Computed values

MEAM (force field) run on tetragonal Ti3Pt4 in I4/mmm, uniaxially strained by +1.6% along [100] finished: total energy per atom referenced to zero strain = 0.489 meV/atom, uniaxial tensile stress (negative in compression) = 0.592 GPa
r²SCAN run on orthorhombic TaNbBi2 in Pmm2, (010) in-plane biaxial strain of +2% finished: half-trace of the in-plane stress tensor (compression negative) = 2.007 GPa
PBEsol run on Cs2KCuF6 double perovskite, (111) biaxial strain, ε∥ = -2.4%, ε⊥ = 0 finished: lowest zone-centre optic mode frequency (negative when imaginary) = 67.59 cm⁻¹
MACE-MPA-0 (machine-learned potential) run on trigonal Hg5MgS4Te2 in P3m1 (remark: without LO-TO splitting) finished: highest-frequency Γ mode without LO–TO splitting = 280 cm⁻¹
BEEF-vdW run on monoclinic Ba2HfZrP4 in P2/m finished: average volume per atom = 24.8 Å³/atom
r²SCAN run on tetragonal Ga5P4Sb in I-4m2 finished: effective mass of electrons = 0.20 m_0
PBEsol run on rhombohedral Mg3Pd3In in R-3m finished: E_f = -0.59 eV per atom
PET-OMat-S (machine-learned potential) run on Sc3YAl8 in P3m1 finished: lowest zone-centre optic mode frequency (negative when imaginary) = 131.7 cm⁻¹
PBEsol run on chalcopyrite CdSnAs2, (110) in-plane biaxial strain of +1.6% finished: a-axis length = 6.116 Å, c-axis lattice parameter = 12.19 Å, crystal density = 5.550 g/cm3, average nearest-neighbour interatomic distance = 2.636 Å, shortest As nearest-neighbour distance = 2.634 Å, longest As bond length in the first coordination shell = 2.658 Å [experiment: unstrained CdSnAs2 (chalcopyrite, I-42d): a = 6.094, c = 11.918 Å (x-ray diffraction), density = 5.72 g/cm³]
rMGGAC run on tetragonal InAlP2 in P-4m2 finished: calculated Eg^dir = 2.120 eV [experiment: Al0.5In0.5P (alloy, F-43m): smallest direct gap = 2.69 eV (film, 5 K)]
HSE06 run on tetragonal InAl4N3As2 in I-4m2 finished: E_f = -0.67 eV per atom
GFN1-xTB (tight binding) run on In6P4SbAs in Cm finished: average volume per atom = 27.9 Å³/atom